Compound; Space group; Case; measured; Theory; Remark; Result
ordered Ba₂AuAs₀.₅P₀.₅; P2/m, No. 10; -; -; DD-PBE0; -; "calculated widest gap near the Fermi level 1.217 eV; calculated gap between filled and empty levels 1.217 eV"
CrFCl₂; Immm, No. 71; Se substitutional on Cl (Se_Cl), 1 of 16 replaced; -; DFT (LDA); doubtful; calculated widest gap near the Fermi level 0.508 eV
W₈SiSe₁₅; P3m1, No. 156; -; -; HISS; -; "calculated widest gap near the Fermi level 0.613 eV; calculated gap between filled and empty levels 0.613 eV"
ordered MgS₀.₅Te₀.₅; R3m, No. 160; neutral S vacancy defect (v_S), 64-site supercell; -; hybrid DFT (HSE06); -; "calculated widest gap near the Fermi level 2.163 eV; calculated gap between filled and empty levels 2.163 eV"
HfSe3; P21/m; Cu substituting for Hf, 1 in 8; undoped HfSe3 (ZrSe3 type, P21/m): optical gap = 1.02 eV (diffuse reflectance spectroscopy); DFT (r2SCAN); -; "calculated widest gap near the Fermi level 0.339 eV; calculated gap between filled and empty levels 0.000 eV"
Zn7S6Se; R3m; neutral S vacancy (site 4 of 6), 42-atom cell; -; r2SCAN+D3(BJ)-ATM; -; "calculated widest gap near the Fermi level 1.938 eV; calculated gap between filled and empty levels 1.938 eV"
thortveitite (Sc₂Si₂O₇); C2/m, No. 12; -; -; DD-r2SCANH; -; "calculated widest gap near the Fermi level 8.111 eV; calculated gap between filled and empty levels 8.111 eV"
ScCuSe₂ (scandium copper selenide); P3m1, No. 156; -; -; hybrid DFT (HSE06); -; "calculated widest gap near the Fermi level 1.579 eV; calculated gap between filled and empty levels 1.579 eV"
Ga₅AlAs₆ (gallium aluminum arsenide); P31m, No. 157; neutral Ga vacancy defect (v_Ga) (site 1 of 2), 36-site supercell; -; hybrid DFT (HSE06); -; "calculated widest gap near the Fermi level 1.177 eV; calculated gap between filled and empty levels 0.000 eV"
Y₃PO₃; P1̄, No. 2; F substitutional on O (F_O) (site 3 of 3), 1 of 12 replaced; -; hybrid DFT (HSE06); -; "calculated widest gap near the Fermi level 1.438 eV; calculated gap between filled and empty levels 0.411 eV; net spin moment of the cell 1 μB; largest spin moment on one atom 0.121 μB"
CsBeBr₃ (cesium beryllium bromide); Cmc2₁, No. 36; -; -; DSH; -; "calculated widest gap near the Fermi level 7.533 eV; calculated gap between filled and empty levels 7.533 eV"
LaAgSeTe; P2₁/c, No. 14; neutral Se-on-Te antisite (Se_Te), 32-site supercell; -; evGW@r2SCAN; -; "calculated widest gap near the Fermi level 1.546 eV; calculated gap between filled and empty levels 1.546 eV"
enargite-type Cu₃PSe₄; -; Ag substitutional on Cu (Ag_Cu) (site 1 of 2), 1 of 12 replaced; undoped Cu3PSe4 (Pmn21): band gap = 1.35 eV (optical band gap); r2SCAN0; -; "calculated widest gap near the Fermi level 1.972 eV; calculated gap between filled and empty levels 1.972 eV"
CdAl₂S₃Se; P1, No. 1; -; -; hybrid DFT (HSE06); -; "calculated widest gap near the Fermi level 3.583 eV; calculated gap between filled and empty levels 3.583 eV"
RbLiCrO4; P31c; H substituting for O (5-fold site), 1 in 24; -; SCAN+rVV10; doubtful: the run may have ended in a false, metastable or unconverged electronic or spin state; "calculated widest gap near the Fermi level 2.844 eV; calculated gap between filled and empty levels 0.000 eV"
B₃Si; Imma, No. 74; -; band gap = 2.0 eV (diffuse reflectance); hybrid DFT (HSE06); -; "calculated widest gap near the Fermi level 2.157 eV; calculated gap between filled and empty levels 2.157 eV"